Task: estimate the MS2 result for SnSiMoO6 in No. 146.
Answer: magnetic moment 0.22 μB per atom

Q: What does r2SCAN give for Ge2Sb2S2Te3 in No. 8 (under 4 GPa)?
A: The lattice constant a is 12.69 Å, the lattice constant b is 5.764 Å, the lattice constant c is 9.042 Å, the density is 5.858 g/cm³, the mean distance to the nearest neighbour is 2.626 Å and the shortest distance from Sb to its first shell of neighbours is 2.522 Å.

Q: What does PET-OMat-S (machine-learned potential) give for ScInN2 in No. 65?
A: The shear modulus (Hill average) is 108.6 GPa, the Young's modulus (Hill average) is 270.8 GPa, the highest zone-centre vibration of the computed cell is 531.0 cm⁻¹ and the energy relative to the Amm2 order is 2.167 meV/atom.

Q: What does r2SCAN give for As3Al3N4Sb2 in No. 156?
A: The calculated band gap is 0.00 eV.

Q: What does r2SCAN give for CoPd3Si4 in Pm (at 8 GPa)?
A: The density of states within about 0.2 eV of the Fermi level is 0.262 states/eV per atom.

Task: estimate the r²SCAN+D3(BJ) result for ilmenite-type LiNbO3 in R-3 (+2.4% biaxial strain in the (0001) plane).
Answer: energy relative to the unstrained cell 12.63 meV/atom and mean in-plane stress, positive in tension 7.499 GPa

Task: estimate the PET-OMat-S (machine-learned potential) result for K3Na3Au6As4 in No. 8 (remark: without LO-TO splitting).
Answer: highest zone-center phonon 225 cm⁻¹

Task: estimate the HSE06 result for CrBr2 in P-3m1 (at 3 GPa).
Answer: largest spin moment on one atom 3.693 μB

Task: estimate the RPBE result for TiRuO4 in No. 65 (under biaxial strain of +3% in the (100) plane).
Answer: calculated band gap 0.00 eV

In the lab, RhF3 (R-3c) shows a volume of 11.64 Å³/atom (diffraction).
Q: What does RPBE give for RhF3 in No. 167?
A: The volume is 12.8 Å³ per atom.

When BeO (P63mc) is measured, the band gap is 10.6 eV.
Q: What does PBE0 give for BeO in No. 216?
A: The calculated smallest direct gap is 10.02 eV.

Q: What does PBEsol give for SnGeSi14 in No. 111?
A: The lattice constant a is 5.513 Å, the lattice constant c is 11.02 Å, the density is 2.897 g/cm³ and the mean distance to the nearest neighbour is 2.374 Å.

In the lab, unstrained InAs (zinc blende, F-43m) shows a highest zone-centre phonon of 218.7 cm⁻¹ (300 K, micro-Raman backscattering).
Q: What does PBEsol give for InAs in No. 186 (with the lattice vectors of InSb) (remark: without LO-TO splitting)?
A: The highest zone-center phonon is 161 cm⁻¹.

Task: estimate the PBE result for Ni3Cu5 in No. 10 (under biaxial strain of -1.5% in the (010) plane).
Answer: energy relative to the unstrained cell 4.297 meV/atom and mean in-plane stress, positive in tension -3.915 GPa

Task: estimate the MACE-MPA-0 (machine-learned potential) result for ScNbGa2 in Pmmm (remark: without LO-TO splitting).
Answer: highest zone-center phonon 214 cm⁻¹

Q: What does PBE+D3(BJ) give for SrSn3 in No. 221 (with the lattice vectors of SrPb3) (remark: doubtful)?
A: The density of states within about 0.2 eV of the Fermi level is 0.400 states/eV per atom and the mean Fermi velocity is 4.683 10⁵ m/s.

Q: What does rigid-ion Morse (force field) give for GeSi2O6 in No. 21 (-0.5% [100] uniaxial strain)?
A: The volume is 14.9 Å³ per atom.

Q: What does GW (G₀W₀@LDA) give for HfGeO4 in No. 115?
A: The calculated band gap is 2.37 eV.

When unstrained Li2AuSb (fcc, 16 atoms per cell, F-43m) is measured, a = 6.442 Å (X-ray diffraction).
Task: estimate the r2SCAN result for Li2AuSb in No. 216 (+1.6% [111] uniaxial strain).
Answer: lattice constant a 6.567 Å, density 7.802 g/cm³, mean distance to the nearest neighbour 2.828 Å, shortest distance from Au to its first shell of neighbours 2.825 Å, longest distance from Au to its first shell of neighbours 2.899 Å and mean transverse strain -0.284 %

Q: What does GFN1-xTB (tight binding) give for Mo2S3Se in No. 156 (remark: doubtful: it relaxed to a cell whose proportions differ from the given one's by over 8%)?
A: The volume is 18.4 Å³ per atom.

As measured, unstrained Sb (amorphous) has a band gap of 0.1 eV.
Task: estimate the r2SCAN result for rhombohedral Sb in No. 166 (biaxially strained by +2% in the (0001) plane, cell otherwise fixed).
Answer: calculated band gap 0.00 eV

Q: What does MACE-MPA-0 (machine-learned potential) give for FeCoNi in No. 156?
A: The lowest optical phonon at the zone centre (negative if imaginary) is 94.51 cm⁻¹.

Q: What does GFN1-xTB (tight binding) give for Ti5WC3 in No. 8 (shear strain of +3.38% between the [010] and [100] directions)?
A: The energy relative to the unstrained cell is 4.330 meV/atom and the shear stress is 3.414 GPa.

Q: What does SevenNet-0 (machine-learned potential) give for LiGaTe2 in R3m?
A: The formation energy is -0.57 eV per atom.